Calculated properties

ZrPtSi2 (Pmma) by LDA → a 7.335 Å, cell length b 3.637 Å, lattice constant c 4.763 Å
Nb4CN (P2_1/m) by r²SCAN → a 4.920 Å, cell length b 3.127 Å, lattice constant c 10.84 Å, theoretical density 7.917 g/cc, mean nearest-neighbour distance 2.177 Å, lattice parameter β (conventional cell) 90.09 degrees
ZrTa2C3 (I4/mmm) by GGA-PBEsol → a 3.190 Å, lattice constant c 13.52 Å, theoretical density 11.81 g/cc, mean nearest-neighbour distance 2.229 Å, shortest interatomic distance 2.217 Å
ordered GaSe0.5S0.5 (P-3m1) by PBE+D3(BJ) → a 3.693 Å, lattice constant c 15.69 Å
Ga3BAs4 (P-43m) by GGA-PBE → a 5.532 Å
rutile ZnF2 by GGA-PBEsol → a 4.711 Å, lattice constant c 3.133 Å; vs experimental value: a = 4.703, c = 3.134 Å (296 K)
ordered ZrGe0.5Si0.5O4 (I-4) by GGA-PBEsol → a 4.802 Å, lattice constant c 10.51 Å, theoretical density 5.636 g/cc, mean nearest-neighbour distance 1.789 Å, average distance between Zr and its 8 nearest neighbours 2.199 Å
Hf2S (P6_3/mmc) by GGA-PBE → a 3.383 Å, lattice constant c 11.79 Å; vs experimental value: a = 3.37, c = 11.79 Å (X-ray diffraction)
KSbO2 (C2/c) by GGA-PBEsol → a 7.818 Å, cell length b 8.147 Å, lattice constant c 5.631 Å, theoretical density 4.358 g/cc, mean nearest-neighbour distance 2.153 Å, lattice parameter β (conventional cell) 124.9 degrees
PbSiGe2 (Pmn2_1), Bi replacing Pb, 12.5% Bi substitution by GGA-PBE → a 4.207 Å, cell length b 8.561 Å, lattice constant c 6.040 Å, average distance from the dopant site to its 4 nearest neighbors 2.805 Å, lattice volume change on a per-atom basis 0.679 %
B4AlNSb4 (Cm) by r²SCAN → a 6.266 Å, cell length b 3.617 Å, lattice constant c 15.01 Å
molybdenite (MoS2) (P6_3/mmc), Fe replacing Mo, +0.75% (0001) epitaxial strain, dopant fraction 1/8 by PBE+D3(BJ) → a 3.173 Å, lattice constant c 11.99 Å, average distance from the dopant site to its 6 nearest neighbors 2.331 Å, lattice volume change on a per-atom basis -0.543 %
L12 MnNi3, Cr replacing Mn, sublattice concentration 1/8 by GGA-PBE → a 3.562 Å, average distance from the dopant site to its 12 nearest neighbors 2.497 Å, lattice volume change on a per-atom basis -0.362 %
TiSnS3Se (P3m1), under +1.6% of biaxial strain in the (0001) plane by PBE+D3(BJ) → a 3.615 Å, lattice constant c 11.43 Å
ordered Ge0.5Si0.5O2 (P2_1) by r²SCAN → a 4.951 Å, cell length b 8.369 Å, lattice constant c 5.095 Å, theoretical density 2.962 g/cc, mean nearest-neighbour distance 1.632 Å, lattice parameter β (conventional cell) 119.0 degrees
Heusler Ni2MnSn, In replacing Sn, 25% In substitution by GGA-PBEsol → a 5.963 Å, average distance from the dopant site to its 8 nearest neighbors 2.599 Å, lattice volume change on a per-atom basis 0.050 %